Computed values

| Formula | Space group | Case | Functional | Result | observed |
|---|---|---|---|---|---|
| Hf3PtSe8 | P-3m1 | -4.5% biaxial strain parallel to (0001) | r2SCAN+D3(BJ) | cell length a 3.564 Å; lattice constant c 24.76 Å; mass density 8.304 g/cm3; average nearest-neighbor distance ⟨dNN⟩ 2.590 Å; minimum first-shell distance around Hf 2.625 Å; longest Hf–X distance (X = first-shell neighbor) 2.625 Å | - |
| NiBi2O6 | P4_2/mnm | (001)-layered antiferromagnetic order | DFT-r2SCAN | cell length a 4.821 Å; lattice constant c 9.757 Å; mass density 8.387 g/cm3; average nearest-neighbor distance ⟨dNN⟩ 2.051 Å | - |
| As4Te3S3 | Cm | - | HSE06+D3 | cell length a 13.89 Å; b lattice parameter 3.770 Å; lattice constant c 9.743 Å; mass density 5.089 g/cm3; average nearest-neighbor distance ⟨dNN⟩ 2.441 Å; conventional-cell β 95.15 degrees | - |
| VCoNi2Si8 | R-3m | at 6 GPa | DFT-r2SCAN | cell length a 3.698 Å; lattice constant c 39.12 Å; mass density 4.859 g/cm3; average nearest-neighbor distance ⟨dNN⟩ 2.293 Å; average nearest-neighbor distance at the 8-coordinate V site 2.461 Å | - |
| MgInSnSb | P4mm | under uniaxial strain of +1.5% in the [001] direction | DFT-r2SCAN | cell length a 3.343 Å; lattice constant c 9.248 Å; mass density 6.099 g/cm3; average nearest-neighbor distance ⟨dNN⟩ 3.168 Å; minimum first-shell distance around Mg 3.086 Å; longest Mg–X distance (X = first-shell neighbor) 3.343 Å | - |
| MgLa2CoO6 | R-3 | under uniaxial strain of +1.6% in the [0001] direction | DFT-r2SCAN | cell length a 5.448 Å; lattice constant c 13.38 Å; mass density 6.619 g/cm3; average nearest-neighbor distance ⟨dNN⟩ 2.004 Å; minimum first-shell distance around Co 1.874 Å; longest Co–X distance (X = first-shell neighbor) 1.874 Å | - |
| CaInPb | P6_3/mmc | pressurized to 2 GPa | DFT-r2SCAN | cell length a 5.217 Å; lattice constant c 6.969 Å; mass density 7.322 g/cm3; average nearest-neighbor distance ⟨dNN⟩ 3.168 Å; average nearest-neighbor distance at the 3-coordinate Pb site 3.012 Å | - |
| La4O3 | I4/mmm | -1% biaxial strain in the (001) plane | DFT-r2SCAN | cell length a 5.077 Å; lattice constant c 10.66 Å; mass density 7.295 g/cm3; average nearest-neighbor distance ⟨dNN⟩ 2.540 Å; minimum first-shell distance around La 2.539 Å; longest La–X distance (X = first-shell neighbor) 2.665 Å | - |
| NbTe2 | P-6m2 | under uniaxial strain of -1% in the [1-100] direction | r2SCAN+D3(BJ) | cell length a 3.663 Å; lattice constant c 27.20 Å; mass density 7.271 g/cm3; average nearest-neighbor distance ⟨dNN⟩ 2.787 Å; minimum first-shell distance around Te 2.781 Å; longest Te–X distance (X = first-shell neighbor) 2.802 Å | unstrained NbTe2 (hexagonal): density = 7.6 g/cm³ (298 K) |
| ramsdellite TiO2 | Pnma | - | DFT-HSE06 | cell length a 9.428 Å; b lattice parameter 2.954 Å; lattice constant c 4.893 Å; mass density 3.893 g/cm3; average nearest-neighbor distance ⟨dNN⟩ 1.884 Å; minimum first-shell distance around O 1.877 Å | a = 9.459, b = 2.958, c = 4.902 Å (diffraction, on the paper's own axes), density = 3.87 g/cm³ (TiO2-R (ramsdellite)) |
| C6H11NO2 | Pna2_1 | - | r2SCAN+D3(BJ) | cell length a 10.74 Å; b lattice parameter 6.073 Å; lattice constant c 9.382 Å; mass density 1.402 g/cm3; average nearest-neighbor distance ⟨dNN⟩ 1.110 Å; minimum first-shell distance around O 1.258 Å | - |
| Zr3TiPd12 | P-3m1 | - | DFT-r2SCAN | cell length a 5.612 Å; lattice constant c 9.206 Å; mass density 10.57 g/cm3; average nearest-neighbor distance ⟨dNN⟩ 2.793 Å | - |